| Compound | Symmetry | Method | Remark | Result | experimental value |
|---|---|---|---|---|---|
| high-temperature monoclinic Bi$_{2}$MoO$_{6}$ | - | revPBE | it relaxed far from the starting structure | unit-cell parameter a 18.177 Å; unit cell dimension b 25.274 Å; c-axis lattice parameter 6.094 Å; ∠(a, c) 95.07 ° | - |
| SiS2-type beryllium bromide | - | r2SCAN | - | unit-cell parameter a 5.768 Å; unit cell dimension b 10.746 Å; c-axis lattice parameter 5.559 Å | a = 5.569, b = 10.405, c = 5.543 Å (diffraction, on the paper's own axes) |
| tetragonal CsAuCl3 perovskite | I4/mmm | r2SCAN+rVV10 | - | unit-cell parameter a 7.342 Å; c-axis lattice parameter 10.799 Å | a = 7.51, c = 10.89 Å (K7_6) |
| zinc-blende HgSe | F-43m | r2SCANh | - | unit-cell parameter a 6.164 Å | a = 6.085 Å (zincblende, 300 K) |
| CeSn$_{3}$ | Pm$\bar{3}$m | revPBE | - | unit-cell parameter a 4.756 Å | a = 4.722 Å (ordered Cu3Au type) |
| ErPdSb | F-43m | HSEsol | - | unit-cell parameter a 6.448 Å | a = 6.472 Å (single crystal, single-crystal X-ray diffraction) |
| Ba$_{5}$In$_{4}$Te$_{4}$S$_{7}$ | Imm2 | optB86b-vdW | - | unit-cell parameter a 4.388 Å; unit cell dimension b 39.012 Å; c-axis lattice parameter 7.340 Å | a = 4.376, b = 39.11, c = 7.345 Å (293 K, diffraction, on the paper's own axes) |
| nickel(II) orthosilicate | Fd$\bar{3}$m | revPBE+D3 | D3 may have made this false | unit-cell parameter a 8.088 Å | a = 8.042 Å (spinel, X-ray powder diffraction) |
| antimony(V) oxide | C2/c | revPBE | - | unit-cell parameter a 12.962 Å; unit cell dimension b 4.954 Å; c-axis lattice parameter 5.554 Å; ∠(a, c) 103.49 ° | a = 12.65, b = 4.78, c = 5.42 Å (powder, X-ray diffraction, on the paper's own axes) |
| La$_{3}$S$_{4}$ | I$\bar{4}$3d | PBE+D3 | - | unit-cell parameter a 8.638 Å | a = 8.73 Å (diffraction) |
| CsCl-type thallium(I) bromide | - | PBE | - | unit-cell parameter a 4.053 Å | a = 3.99 Å (CsCl type) |
| bismuth telluride iodide | P3m1 | HSE06 | - | unit-cell parameter a 4.381 Å; c-axis lattice parameter 7.719 Å | a = 4.31, c = 6.83 Å (CdI2 type (C6)) |
| Ag$_{7}$PbP$_{3}$S$_{12}$ | P2$_{1}$/c | PBE+D3 | - | unit-cell parameter a 10.729 Å; unit cell dimension b 9.730 Å; c-axis lattice parameter 21.049 Å; ∠(a, c) 118.92 ° | - |
| rhombohedral Bi2Te3 | R-3m | vdW-DF-cx | - | unit-cell parameter a 4.386 Å; c-axis lattice parameter 30.832 Å | a = 4.35 Å |
| Ba | Im-3m | rVV10 | - | unit-cell parameter a 4.928 Å | a = 5.03 Å (bcc) |
| gadolinium dicarbide | I4/mmm | B3LYP | - | unit-cell parameter a 3.788 Å; c-axis lattice parameter 6.286 Å | a = 3.718, c = 6.275 Å (diffraction) |